Calculations on HI2Nd (P63/mmc, hexagonal) (using the LaHI2 cell parameters) with HSE12s yield a net magnetic moment μ of 0.8 μB/atom. With LDA, we obtain for CaTiF5 (C2/c) a net magnetic moment μ of 0.1 μB/atom. With LDA, we obtain for CuNiPdSi (I-4m2, tetragonal) (using the PdNiCuGa cell parameters) a net magnetic moment μ of 0.0 μB/atom. Calculations on BFe (Cmcm, orthorhombic) with HSE12s yield a net magnetic moment μ of 1.5 μB/atom. Experimentally, BFe (Pnma) has a net moment of 0.55 μB/atom (from magnetic isotherms, on a polycrystal). Calculations on Mn2AsPSe8 (P-1) with r²SCAN yield a net magnetic moment μ of 0.4 μB/atom. With PBEsol+SOC, we obtain for O3ScV (R3c, rhombohedral) a net magnetic moment μ of 0.4 μB/atom. With HSE06, we obtain for CoIrSc2 (Fm-3m, cubic) a net magnetic moment μ of 0.1 μB/atom. With TPSSh, we obtain for Ba2LaRuO6 (P-1) (remark: not the ground state) a net magnetic moment μ of 0.3 μB/atom. With vdW-DF2, we obtain for ZrRhCoAl (F-43m) (remark: not the ground state) a net magnetic moment μ of 0.2 μB/atom. With HSEsol, we obtain for AlGdPdZn2 (Imm2, orthorhombic) a net magnetic moment μ of 1.5 μB/atom. With HISS, we obtain for CrCuSi2Te6 (R3, rhombohedral) a net magnetic moment μ of 0.5 μB/atom. Calculations on GeMoTe3 (R-3, rhombohedral) with HSE06 yield a net magnetic moment μ of 0.6 μB/atom. Calculations on AlFeO3 (Amm2, orthorhombic) with PBEsol+SOC (remark: not the ground state) yield a net magnetic moment μ of 0.7 μB/atom. Experiment gives AlFeO3 (orthorhombic, Pna21) a saturation moment per atom of 0.08 μB (powder, approximate, spontaneous magnetization per Fe). Calculations on MnCo4Ga3 (R-3m) with r²SCAN+rVV10 yield a net magnetic moment μ of 0.7 μB/atom. Calculations on Co2HfV (P4/mmm, tetragonal) with r²SCAN yield a net magnetic moment μ of 0.8 μB/atom. With r²SCAN, we obtain for HfIrMnRh (F-43m, cubic) a net magnetic moment μ of 1.2 μB/atom.